InZn₂PN₄ [No. 31] was studied in r2SCAN+D4, where its conduction-band effective mass equals 0.26 m_0.

Within PBEsol, barium indium oxide (Ba₃InO₅) [No. 140] is found to have a density of states within about 0.4 eV of the Fermi energy of 1.039 states/eV per atom, a VRH shear modulus G of 28.42 GPa, a modulus of elasticity (Hill average) of 75.15 GPa, a C11 of 103.6 GPa, a C12 of 45.30 GPa and a C13 of 53.15 GPa.

Within PET-OMAD-S (machine-learned potential), CuAu-ordered CuInS2 [P-4m2] is found to have a V/N of 20.8 Å³/atom. In the lab, CuInS2 (I-42d) shows a volume of 21.20 Å³/atom (diffraction).

Within PBEsol, the Ta-W-Cu compound Ta₂W₂Cu [No. 139] is found to have a V/N of 15.7 Å³/atom.

ordered Mg₀.₅Cd₀.₅Se [No. 115] was studied in PET-OMat-S (machine-learned potential), where its lowest optical-branch frequency at the BZ center (negative for an imaginary mode) equals 41.56 cm^-1.

Within MS1, Ca2MgNP [P4/mmm] is found to have a V/N of 19.0 Å³/atom.

Within SevenNet-l3i5 (machine-learned potential), SrCa2As2 [P-3m1] is found to have a V/N of 31.2 Å³/atom.

the V-Cu-Ag compound V₃CuAg [No. 63] was studied in PBEsol+DMFT, where its calculated energy band gap equals 0.00 eV.

vacancy-ordered double perovskite rubidium hexachloroplatinate was studied in HSE06, where its calculated energy band gap equals 3.46 eV.

Pd3PtGe4 [Pm] was studied in r2SCAN, where its theoretical density equals 10.30 g/cm³, its mean nearest-neighbour distance equals 2.490 angstrom, its a-axis length equals 5.756 angstrom, its b equals 3.617 angstrom, its c lattice constant equals 6.231 angstrom and its β angle of the conventional unit cell equals 90.06 deg.

Within optB88-vdW, indium scandium oxide (InScO₃) [No. 74] is found to have a conduction-band effective mass of 0.34 m_0.

lanthanum nickel phosphide (La₂NiP₂) [No. 139] was studied in HSE12 (remark: without LO-TO splitting), where its highest-frequency Γ mode without LO–TO splitting equals 390 cm^-1.

the Ru-Ag compound RuAg [No. 221] was studied in mBEEF, where its density of states within about 0.2 eV of the Fermi energy equals 1.437 states/eV per atom and its mean Fermi velocity ⟨vF⟩ equals 3.752 10⁵ m/s.

Within DD-r2SCANH+SOC, calcium tin lead telluride (Ca₃Sn₂PbTe₆) [No. 12] (+0.5% biaxial strain in the (001) plane) is found to have a calculated minimum vertical band gap of 0.218 eV.

Within PBEsol, cubic perovskite cesium cadmium chloride is found to have an incompressibility of 36 GPa.

the Hf-Zr-Zn-In compound HfZrZnIn [No. 99] was studied in LDA, where its V/N equals 18.7 Å³/atom.

AgTaCl6 [R-3] (-0.75% biaxial strain in the (0001) plane) was studied in BEEF-vdW (remark: without LO-TO splitting), where its highest-frequency Γ mode without LO–TO splitting equals 358 cm^-1.

titanium gallium silicide (Ti₄Ga₃Si₅) [No. 8] was studied in WC, where its density of states within about 0.4 eV of the Fermi energy equals 0.441 states/eV per atom.

Within r2SCAN-L, CdLuAsS [R3m] is found to have a V/N of 28.8 Å³/atom.

BiBa₂SbO₆ [No. 12] (+1% uniaxial strain along [100]) was studied in PBEsol (remark: without LO-TO splitting), where its highest-frequency Γ mode without LO–TO splitting equals 652 cm^-1.

ordered BeZnTe₁.₅Se₀.₅ [No. 6] was studied in r2SCAN, where its average ε∞ equals 6.999 and its n_avg (long-wavelength limit, mean over directions) equals 2.646.

gallium aluminum nitride (Ga₅AlN₆) [No. 65] (-1% biaxial strain in the (001) plane) was studied in MACE-MPA-0 (machine-learned potential), where its V/N equals 9.4 Å³/atom.

the Zr-Pt-Cu-Al compound Zr₃PtCu₂Al₃ [No. 189] was studied in PBEsol, where its density of states within about 0.2 eV of the Fermi energy equals 0.505 states/eV per atom, its VRH shear modulus G equals 77.44 GPa, its modulus of elasticity (Hill average) equals 196.8 GPa, its C11 equals 227.3 GPa, its C12 equals 83.64 GPa and its C13 equals 111.6 GPa.

AlB₃SbAs₃ [No. 6] was studied in HSE06, where its calculated energy band gap equals 1.12 eV.